With r2SCAN, we obtain for HfTiNb₂N₄ (P2/m, #10) (biaxial ε_∥ = +1.5%, (001) plane) a cell parameter a of 5.434 angstrom, a b-axis lattice constant of 3.151 angstrom, a length of lattice vector c of 5.372 angstrom, a D_calc of 8.984 g/cc, an average nearest-neighbor distance ⟨d_NN⟩ of 2.185 angstrom and a d_min(Hf–first shell) of 2.197 angstrom.
With RPBE, we obtain for KCuO (I4/mmm, #139) (in the unit cell of RbCuO) (remark: doubtful) a direction-averaged hole mass m_h (harmonic mean) of 5.091 m₀.
Calculations on IrRhCo₂ (Cm, #8) (uniaxially strained by -1% along [010]) with PET-OMat-S (machine-learned potential) yield an atomic volume of 12.5 A^3/atom.
Calculations on HfNbTi₂O₈ (Pmmm, #47) (pressure: 16 GPa) with PBEsol yield a theoretical VBM–CBM gap of 0.00 eV.
With PBEsol, we obtain for GeSb₄Se₄ (P-3m1, #164) (remark: doubtful: it includes the strain energy of another functional's geometry) a formation enthalpy of -0.18 eV/atom.
Calculations on Sr (Im-3m, #229) with LDA yield a DOS near E_F (about ±0.2 eV) of 0.817 states/eV per atom, an average band velocity magnitude at E_F of 3.328 10⁵ m/s, an orientationally averaged unscreened plasma frequency of 2.675 eV and an orientation-averaged ρλ product of 30.50 10⁻¹⁶ Ω m².
With PBEsol, we obtain for SnSi₃C₄ (P3m1, #156) (biaxial ε_∥ = +3%, (0001) plane) an atomic volume of 12.3 A^3/atom.
Calculations on Zr2TiPdSi4 (Pm) (+4.5% uniaxial strain along [001], other dimensions held) with SCAN yield a theoretical VBM–CBM gap of 0.00 eV.
Calculations on GdCo3B2 (P6/mmm) (-3% uniaxial strain along [0001]) with r2SCAN yield a DOS near E_F (about ±0.2 eV) of 0.323 states/eV per atom, a spin polarization near the Fermi level of 10.72 % and a highest spin moment of any atom of 6.761 Bohr magnetons.
With PBE, we obtain for Li₂PbIn (P4/mmm, #123) (P4/mmm ordering, 67% unlike pairs) (remark: doubtful) a DOS near E_F (about ±0.4 eV) of 0.328 states/eV per atom.
Calculations on BaNi2As2 (C2/m) with PET-OMat-S (machine-learned potential) yield an atomic volume of 20.4 A^3/atom.
Calculations on HfGeO₄ (Pc, #7) with SevenNet-l3i5 (machine-learned potential) yield a formation enthalpy of -2.54 eV/atom.
Calculations on Pt₂Pd₄GeSi₂ (Amm2, #38) (uniaxially strained by -0.8% along [001]) with PBE yield a DOS near E_F (about ±0.2 eV) of 0.222 states/eV per atom, an energy relative to the unstrained structure of 0.276 meV per atom and a σ (uniaxial, tension positive) of -0.633 GPa.
Calculations on Co₄Hf₄Si₇ (I4/mmm, #139) (biaxial ε_∥ = +3%, (001) plane) with SevenNet-0 (machine-learned potential) yield an energy relative to the unstrained structure of 23.50 meV per atom and an average in-plane normal stress (+ tensile, − compressive) of 8.716 GPa.
With PBEsol, we obtain for Nb₂AlN₃ (C2/m, #12) a D_calc of 7.201 g/cc, an average nearest-neighbor distance ⟨d_NN⟩ of 2.066 angstrom, a cell parameter a of 10.36 angstrom, a b-axis lattice constant of 2.944 angstrom, a length of lattice vector c of 8.550 angstrom and a β (conventional cell) of 115.6 deg.
With optB88-vdW, we obtain for CaMoS₂Cl (I-4m2, #119) a DOS near E_F (about ±0.2 eV) of 0.570 states/eV per atom.
With r2SCAN, we obtain for Cs₂Pd₂PtS₄ (Fmmm, #69) (remark: doubtful) a direction-averaged hole mass m_h (harmonic mean) of 3.712 m₀.
Calculations on La3YN (Pm-3m) with PBE (remark: without LO-TO splitting) yield a highest optical phonon frequency at Γ of 209 cm^-1.
With PBE+D3, we obtain for Cd₃HgS₃Se (Pm, #6) (uniaxially strained by +3% along [001]) a theoretical VBM–CBM gap of 0.49 eV.
Calculations on TaWNi₆ (P-6m2, #187) with WC yield a DOS near E_F (about ±0.2 eV) of 0.591 states/eV per atom.
Calculations on NaAuCl₂ (Amm2, #38) with PBE (remark: doubtful: it includes the strain energy of another functional's geometry) yield a formation enthalpy of -0.80 eV/atom.
With MACE-MPA-0+D3(BJ) (machine-learned potential), we obtain for β-H₂CdO₂ (uniaxially strained by -1% along [0001]) a minimum optical phonon frequency ω_min at the Γ point (imaginary modes negative) of 228.7 cm^-1.
Calculations on Sc₂YN₃ (Immm, #71) with SevenNet-0 (machine-learned potential) yield a formation enthalpy of -1.85 eV/atom.
Calculations on Zn₂Si₂S₃Te₃ (C2/m, #12) with PBE yield a d_min(S–first shell) of 2.202 angstrom and a maximum first-shell S–neighbour separation r_max of 2.720 angstrom.
With PW91, we obtain for CsYOS (Pmm2) a theoretical minimum vertical band gap of 1.503 eV.
With revPBE, we obtain for cuprite (Cu₂O) (shear strain of +4.5% between the [001] and [110] directions) a minimum optical phonon frequency ω_min at the Γ point (imaginary modes negative) of 74.15 cm^-1.
Calculations on HfTi₃O₈ (Cm, #8) with GLLB-SC yield a direction-averaged hole mass m_h (harmonic mean) of 1.556 m₀.
With LDA, we obtain for Ir₄GeSi₃ (Pm, #6) a theoretical VBM–CBM gap of 0.00 eV.
With PBE, we obtain for GeBiInTe₄ (I-4m2, #119) (pressure: 2 GPa) an atomic volume of 31.4 A^3/atom.
With r2SCAN, we obtain for In2AlP2Sb (P3m1) a formation enthalpy of -0.30 eV/atom.
Calculations on Sn₄S₅Se₃ (R3m, #160) (uniaxial strain ∥ [1-100]: -2.25%, transverse dimensions constant) with HSE06@PBE yield a theoretical minimum vertical band gap of 1.238 eV. As measured, unstrained SnS1.25Se0.75 (alloy, P-3m1) has an optical gap of 1.71 eV (300 K, piezoreflectance).
Calculations on Au₉InSn₂ (P2, #3) (+3.6% equibiaxial strain in (001), other strain components zero) with r2SCAN yield an average nearest-neighbor distance ⟨d_NN⟩ of 2.899 angstrom, a d_min(In–first shell) of 2.926 angstrom and a maximum first-shell In–neighbour separation r_max of 3.272 angstrom.